DFT results

WC gives marcasite-type FeP2 [Pnnm, orthorhombic] a calculated E_g (direct) of 0.691 eV.

In experiments on unstrained AuLaGe (P63mc), the volume is 23.45 Å³/atom (diffraction). GGA-PBEsol predicts that hexagonal AuLaGe [P6_3mc, hexagonal] (+0.75% biaxial strain in the (0001) plane) has a V/N of 23.1 A^3/atom.